β-cristobalite SiO₂ (I4̄2d, tetragonal) was studied in PBEsol, where its enthalpy of formation equals -2.77 eV per atom. When SiO2 (alpha quartz, P3121) is measured, the formation enthalpy is -910.94 kJ/mol, or -3.1471 eV/atom. intermetallic AgCu₂Sn (P6̄m2, hexagonal) was studied in r²SCAN, where its enthalpy of formation equals 0.21 eV per atom. Within PBEsol, Ga2AlP2As (Cm) is found to have an enthalpy of formation of -0.42 eV per atom. Within WC, titanium tungsten hafnium carbide (TiWHfC) (P6̄m2, hexagonal) (remark: doubtful: it includes the strain energy of another functional's geometry) is found to have an enthalpy of formation of -0.29 eV per atom. intermetallic CuIr (P3̄m1, trigonal) was studied in SevenNet-0 (machine-learned potential), where its enthalpy of formation equals 0.08 eV per atom. magnesium lead selenide (MgPb₃Se₄) (Pm3̄m, cubic) was studied in LDA, where its enthalpy of formation equals -0.64 eV per atom. Within PBEsol, ruthenium sulfide (RuS₂) (P4₂/mnm, tetragonal) is found to have an enthalpy of formation of -0.37 eV per atom. In the lab, RuS2 (cubic, Pa-3) shows a formation enthalpy of -205.9 kJ/mol (298 K). Within r²SCAN+D3(BJ)-ATM, LaAuSn (P63mc) is found to have an enthalpy of formation of -0.97 eV per atom. In₂BPAs₂ (I4̄m2, tetragonal) was studied in LDA, where its enthalpy of formation equals 0.10 eV per atom. cadmium zinc selenide (CdZnSe₂) (R3m, rhombohedral) was studied in PBEsol, where its enthalpy of formation equals -0.59 eV per atom. Within PBEsol, double perovskite Ba2MgWO6 (Fm-3m) is found to have an enthalpy of formation of -2.84 eV per atom. Within MACE-MPA-0 (machine-learned potential), zirconium vanadium carbide (ZrVC₂) (R3m, rhombohedral) is found to have an enthalpy of formation of -0.10 eV per atom. Within LDA, HfPdPb (F-43m) is found to have an enthalpy of formation of -0.54 eV per atom. intermetallic Hf₃Be (P6₃/mmc, hexagonal) was studied in r²SCAN (remark: doubtful: it includes the strain energy of another functional's geometry), where its enthalpy of formation equals 0.15 eV per atom. titanium hafnium carbide (TiHfC₂) (I4₁/amd, tetragonal) was studied in r²SCAN, where its enthalpy of formation equals -1.04 eV per atom. L10 NiCu (P4/mmm, tetragonal) was studied in PBE, where its enthalpy of formation equals 0.05 eV per atom. intermetallic AgCuTi₂ (P3m1, trigonal) was studied in r²SCAN, where its enthalpy of formation equals 0.10 eV per atom. Within PBE, rock-salt ScAs (Fm-3m) is found to have an enthalpy of formation of -1.40 eV per atom. Measurements on it find a formation enthalpy of -268 kJ/mol (298 K). O1-LiTiS₂ was studied in WC, where its enthalpy of formation equals -1.67 eV per atom. intermetallic SrCd₂Ga₂ (I4/mmm, tetragonal) was studied in LDA, where its enthalpy of formation equals -0.41 eV per atom. Sr₄TeS₃ (Pm3̄m, cubic) was studied in PBEsol, where its enthalpy of formation equals -1.99 eV per atom. scandium germanide (Sc₂Ge) (P6₃/mmc, hexagonal) was studied in PET-OMAD-S (machine-learned potential), where its enthalpy of formation equals -0.68 eV per atom. lithium fluoride (LiF) was studied in LAK, where its enthalpy of formation equals -3.26 eV per atom. When it is measured, the formation enthalpy is -616.9 kJ/mol, or -3.197 eV/atom (298 K, NIST-JANAF thermochemical tables). Within PET-MAD-S 1.6 (machine-learned potential), intermetallic PtCuAl₂ (P3m1, trigonal) is found to have an enthalpy of formation of -0.28 eV per atom. Within LDA, MgHgS2 (P-4m2) is found to have an enthalpy of formation of -0.85 eV per atom. intermetallic Y₃TlZn₂ (P3̄m1, trigonal) was studied in LDA, where its enthalpy of formation equals -0.40 eV per atom. C15 ScAl₂ was studied in PBEsol, where its enthalpy of formation equals -0.49 eV per atom. When it is measured, the formation enthalpy is -141.6 kJ/mol, or -0.4892 eV/atom (reaction calorimetry). Within PET-OMAD-S (machine-learned potential), WC-type MoC is found to have an enthalpy of formation of -0.22 eV per atom. Measurements on MoC (P-6m2) find a formation enthalpy of -8.4 kJ/mol (simple hexagonal, 298 K). TaWN (P3m1) was studied in PET-MAD-S 1.6 (machine-learned potential), where its enthalpy of formation equals -0.44 eV per atom. Within PBEsol, potassium lead arsenide (KPbAs) (P6₃/mmc, hexagonal) is found to have an enthalpy of formation of -0.14 eV per atom. Within PET-OMAD-S (machine-learned potential), scandium aluminum nitride (ScAl₃N₄) (P3m1, trigonal) is found to have an enthalpy of formation of -1.50 eV per atom. Within PBE, B₂AsN (P4̄m2, tetragonal) is found to have an enthalpy of formation of 0.12 eV per atom.